Calculated properties

Crystal  Symmetry  Case  Theory  Remark  Theoretical energy band gap [eV]  observed
B₂NP  I4̄2d, No. 122  uniaxial strain ∥ [100]: -2%  hybrid DFT (HSE06)  -  3.1  -
BiSeBr (bismuth selenide bromide)  P2₁/m, No. 11  +1.12% shear deformation between [010] and [100]  B3LYP  -  2.3  unstrained BiSeBr (Pnma): optical gap 1.54 eV (light polarised E perpendicular to c)
Al5N2As3  Imm2  -  MS2  -  0.0  -
TiFeO₃  R3c, No. 161  -  WC  -  0.0  -
Cd₂SnSiP₄  I4̄2m, No. 121  lattice parameters set to Cd₂SnSiAs₄ values  PBEsol+D3(BJ)  -  0.0  -
K2CuAs  Cmcm  -  optB88-vdW  -  1.3  -
In3SbP2As2  Amm2  -  mTASK  -  0.0  -
LuAgOS  Cmme  on the lattice of LuAuOS  DFT (r2SCAN)  -  1.7  -
Ti₂VSn  P4/mmm, No. 123  -  hybrid DFT (HSE06)  -  0.0  -
HfZr₂C₃  P3m1, No. 156  under biaxial strain of +1.6% in the (0001) plane, other dimensions fixed  LDA (VWN)  -  0.4  -
Sc₄Pd₃PtBi₄  P4̄3m, No. 215  -  TASK  doubtful: the gap is so narrow that the bands may be crossed or inverted  0.1  -
rock-salt calcium monoselenide  -  -  PBE0@PBE  -  3.7  band gap 3.85 eV
SrZn₂SnSi  I4mm, No. 107  -  DFT-LDA  -  0.0  -
GaAlNP  R3m, No. 160  -  DFT (r2SCAN)  -  0.0  -
KIrS₂  R3m, No. 160  +3% strain along [0001], no Poisson relaxation  GW (G0W0 from HSE06)  -  2.4  -
TiW₃  Immm, No. 71  -  hybrid DFT (HSE06)  -  0.0  -
Fr2PdPtO4  Amm2  -  HISS  doubtful  0.5  -
GeF₄ (tetrafluorogermane)  I4̄3m, No. 217  under an applied pressure of 4 GPa  PBEsol+D3  -  4.7  -
Ca₃STe₂  P3̄m1, No. 164  -  evGW0@r2SCAN  -  3.2  -
Ga₃Al₂N₃As₂  R3m, No. 160  -  HISS  -  0.0  -
2H-copper aluminum dioxide  -  under an applied pressure of 12 GPa  DD-RSH-CAM  -  4.5  -
Cu3Au-type VIr₃  -  under an applied pressure of 3 GPa  HSE12+SOC  -  0.0  -
Pt₅Cu₄  I4/mmm, No. 139  -  hybrid DFT (HSE06)  -  0.0  -
PdSe₂Br₂Cl₄  P1̄, No. 2  -  r2SCAN+rVV10  -  1.7  -
Y₃Sc₂Al₂N₇  I4/mmm, No. 139  -  hybrid DFT (HSE06)  -  1.1  -
Li₂InAlS₂Se₂  P1, No. 1  -  HISS  -  4.1  -
SrMnF₆  R3̄m, No. 166  -  LDA+U  -  3.3  -
D0c Pt₃Al  -  -  HISS  -  0.0  -
MgMoN₂  P6₃/mmc, No. 194  uniaxial strain ∥ [112̄0]: +0.8%  EV93  -  0.7  -
CdHgZnS₃  Imm2, No. 44  -  DFT-LDA  -  0.5  -
CaFe₂O₃  Immm, No. 71  -  DFT (r2SCAN)  -  0.0  -
Sr₅ZnO₆  C2/m, No. 12  -  PBEsol0  -  4.8  -